At the LDA level, B3 zinc oxide shows a relative energy vs. the P42/mnm polymorph of -31.25 meV/atom.
At the r2SCAN+rVV10 level, hexagonal graphite (carbon) shows a V/N of 8.7 Å³ per atom. Experimentally, C (P63/mmc) has a volume of 8.82 Å³/atom (diffraction).
At the PBE level, Ti3CaBa2O9 [Amm2] (-0.75% biaxial strain parallel to (001)) shows a longest center-to-vertex distance in the O coordination polyhedron of 1.976 Å and an ε⊥ (normal to the (001) plane) of 0.477 %.
At the revTPSS level, SiIn [I-4m2] (at 2 GPa) shows a calculated E_gap of 0.00 eV.
According to PBE, GaIn2N2As [Imm2] (remark: without LO-TO splitting) has a highest Γ-point phonon frequency of 533 1/cm.
At the GLLB-SC level, TiZrHf2O8 [I-42m] shows a calculated minimum direct energy gap of 5.833 eV.
According to LAK, ordered Zr0.5Ti0.5Pb [Pmma] (+2% axial strain in the [100] direction) has a density of states within about 0.2 eV of the Fermi energy of 0.386 states/eV per atom.
At the r2SCAN level, MnInSrO4 [Pnma] shows a maximum atom-resolved spin moment of 1.830 μ_B.
At the PBEsol level, HfSiC2 [P6_3mc] shows a calculated minimum direct energy gap of 1.008 eV.
At the PET-OMat-S (machine-learned potential) level, an ultrathin sheet of MoSnSe4 (in-plane uniaxial ε = +1.6%, ⊥ shortest lattice translation) shows an E_strained − E_unstrained of 1.577 meV/atom and a uniaxial stress (tension positive) of 0.829 N/m.
According to PBE+U, CrPdLiF6 [P-31c] has a ΔEf of -2.55 eV per atom.
At the PBE+D3(BJ) level, Na2Cd3Te4 [P-43m] (at 1.5 GPa) shows a V/N of 31.7 Å³ per atom.
At the HSE06@PBE level, Ta2SrBa3O9 [P-3m1] (-1.5% biaxial strain parallel to (0001)) shows a calculated E_gap of 5.23 eV.
According to PBE, lead hafnate [I4/mcm] has a relative energy vs. the Imma polymorph of 4.99 meV/atom.
According to PBEsol, bcc titanium (remark: doubtful: the cell is unstable against strain in DFT) has a C11 of 100.9 GPa, a C12 of 119.3 GPa and a C44 of 39.49 GPa.
According to PBEsol, rock-salt scandium nitride [Fm-3m] (-3% biaxial strain parallel to (001)) has a volumetric mass density of 4.580 g/cm^3, a nearest-neighbor distance averaged over all atoms of 2.169 Å, a shortest Sc–X distance (X in the first shell) of 2.169 Å, a longest center-to-vertex distance in the Sc coordination polyhedron of 2.272 Å and an ε⊥ (normal to the (001) plane) of 1.581 %. Experimentally, unstrained ScN (B1, Fm-3m) has a density of 4.21 g/cm³.
According to HSE06@PBE, 2H-WSSe (+2% biaxial strain parallel to (0001)) has a calculated minimum direct energy gap of 1.859 eV. When WSSe (alloy, P63/mmc) is measured, the optical gap is 1.77 eV (1 layer, micro-photoluminescence peak).
According to PET-OMat-S (machine-learned potential), Zn5S2Se2Te [R3m] (+1.6% biaxial strain parallel to (0001)) has a V/N of 23.9 Å³ per atom.
According to PET-OMAD-S (machine-learned potential), ZnCdSSe [P3m1] (+2.4% axial strain in the [0001] direction) has a V/N of 23.7 Å³ per atom.
According to PBE, BC2N [P222_1] (at a pressure of 6 GPa) has a longest center-to-vertex distance in the C coordination polyhedron of 1.570 Å and a change in cell volume of -1.541 %.
At the PET-OMat-S (machine-learned potential) level, 211 MAX phase vanadium aluminum carbide (+1% axial strain in the [0001] direction) shows an E_strained − E_unstrained of 0.963 meV/atom and a stress along the uniaxial loading direction (positive for tension) of 2.529 GPa.
At the PBE level, ZnCdSi2Se6 [R3] (remark: doubtful) shows a harmonic mean of the directional hole effective masses of 0.454 m_0.
At the PBEsol level, Ge3Si3N8 [Pm] (+0.75% biaxial strain in the (001) plane) shows a longest center-to-vertex distance in the Ge coordination polyhedron of 1.868 Å and an ε⊥ (normal to the (001) plane) of -0.582 %.
According to PBEsol, a sheet of CoNiBr4 has a lattice parameter along the a axis of 3.585 Å, a b-axis length of 6.311 Å, a nearest-neighbor distance averaged over all atoms of 2.504 Å and a vertical distance between the top and bottom atoms of 2.829 Å.
According to PBEsol, Al2CoB6 [R-3m] has a ΔEf of -0.04 eV per atom.
At the r2SCAN+D3(BJ)-ATM level, ZrHfGe2O8 [Cm] (remark: doubtful) shows an electron effective mass m* of 0.92 m_0.
At the HSE06@PBE level, InAlN2 [Cm] (+2.4% biaxial strain in the (100) plane) shows a calculated minimum direct energy gap of 2.048 eV. As measured, Al0.5In0.5N (alloy, wurtzite, P63mc) has an optical gap of 2.56 eV (film, sputtered on sapphire, degenerate n-type 10^20-10^21 cm-3, Burstein-Moss shifted).
At the PBE+U level, Ni2CrP2O8 [P2_1/c] shows a ΔEf of -2.25 eV per atom.
According to MACE-MPA-0 (machine-learned potential), Pb2GeTe3 [P3m1] (remark: doubtful) has a ΔEf of -0.30 eV per atom.
At the AM05 level, Nb2CuNaO6 [R3] (remark: doubtful) shows a harmonic mean of the directional hole effective masses of 3.637 m_0.
At the PBE level, delta′-niobium nitride (+2% axial strain in the [0001] direction) shows an average lateral strain of -0.395 %.
According to PBEsol, ordered Mg0.5Zn0.5O [R-3m] (-2.25% axial strain in the [0001] direction) has a minimum optical phonon frequency ω_min at the Γ point (imaginary modes negative) of 174.5 1/cm and an average electronic part of the relative permittivity of 4.013.